Sn2SiC (P3m1) by optPBE-vdW => cell volume per atom 22.3 Å³ per atom
GeSi2 (Imma), -3% biaxial strain in the (001) plane by PBEsol => cell volume per atom 20.1 Å³ per atom
tetragonal BaPbO3 (I4/mcm), +2% biaxial strain in the (100) plane by r2SCAN+rVV10 => cell volume per atom 15.9 Å³ per atom; vs measured: unstrained BaPbO3 (C2/m): volume 15.47 Å³/atom (diffraction)
YScAsTe (R3m) by HSE06 => cell volume per atom 24.7 Å³ per atom
CoBiS (Pmn21), +2.25% biaxial strain parallel to (010) by PBEsol => cell volume per atom 18.0 Å³ per atom
Ta2Se (P4/nmm) by HSE12s+SOC => cell volume per atom 19.5 Å³ per atom; vs measured: volume 18.67 Å³/atom (diffraction)
InAlSe2 (Cc) by LDA => cell volume per atom 24.6 Å³ per atom
K2Na2OSe (P4mm) by HSE06 => cell volume per atom 22.6 Å³ per atom
KAgGeCl6 (F-43m) by PBEsol => cell volume per atom 23.3 Å³ per atom
Cs2HgBr (Cmcm) by HSE06 => cell volume per atom 53.0 Å³ per atom
Sc2SbS (P-6m2) by PBEsol => cell volume per atom 21.1 Å³ per atom
ordered Ga0.2In0.8N (Imm2) by PET-OMat-S+D3(BJ) (machine-learned potential) => cell volume per atom 14.8 Å³ per atom
Ti4GaC2P (P-6m2) by BLYP => cell volume per atom 13.8 Å³ per atom
MgRuGa (Pmmm), +0.8% biaxial strain parallel to (100) by optB88-vdW => cell volume per atom 18.5 Å³ per atom
AgCuAl2 (Pmm2) by r²SCAN => cell volume per atom 14.7 Å³ per atom
ZrCrN (P4/nmm) by LDA => cell volume per atom 11.7 Å³ per atom
NbIr2 (I4/mmm) by MACE-MPA-0 (machine-learned potential) => cell volume per atom 16.2 Å³ per atom
ordered Ba0.5Sr1.5MgSb1.5As0.5 (Cm) by PBEsol => cell volume per atom 33.0 Å³ per atom
Sc6Al2CO (Fm-3m) by SevenNet-0 (machine-learned potential) => cell volume per atom 17.7 Å³ per atom
Sc2CF2 (P-3m1) by HSE06 => cell volume per atom 13.2 Å³ per atom
Y4Ti4Sn3Ge (I4mm) by HSE06 (remark: doubtful) => cell volume per atom 23.3 Å³ per atom
CaAg2La (Fm-3m) by HISS => cell volume per atom 27.4 Å³ per atom
HfMoSi2C4 (P3m1) by HSE03 => cell volume per atom 12.3 Å³ per atom
BaPbHf2O6 (Imm2) by r2SCAN+rVV10 => cell volume per atom 14.3 Å³ per atom
LaRh2PtB (P4/mmm) by r²SCAN => cell volume per atom 15.9 Å³ per atom
Al3NPAs (P3m1), +1% biaxial strain in the (11-20) plane by HSE06 => cell volume per atom 17.7 Å³ per atom
Ta2NbRu (P4/mmm), -1.5% biaxial strain in the (100) plane by LDA => cell volume per atom 15.8 Å³ per atom
La2RhNiB2N2 (P-4m2) by HISS+SOC => cell volume per atom 13.3 Å³ per atom
silicon(IV) sulfide (Pna21) by BLYP => cell volume per atom 24.8 Å³ per atom; vs measured: SiS2 (I-42d): volume 21.34 Å³/atom (diffraction)
RbIBr2 (P63/mmc) by LDA => cell volume per atom 48.9 Å³ per atom
InGa2AlP3Sb (Cm) by PET-OMAD-S (machine-learned potential) => cell volume per atom 23.4 Å³ per atom
rhombohedral double perovskite Ba2BiSbO6 by LDA => cell volume per atom 15.2 Å³ per atom; vs measured: volume 15.66 Å³/atom (diffraction)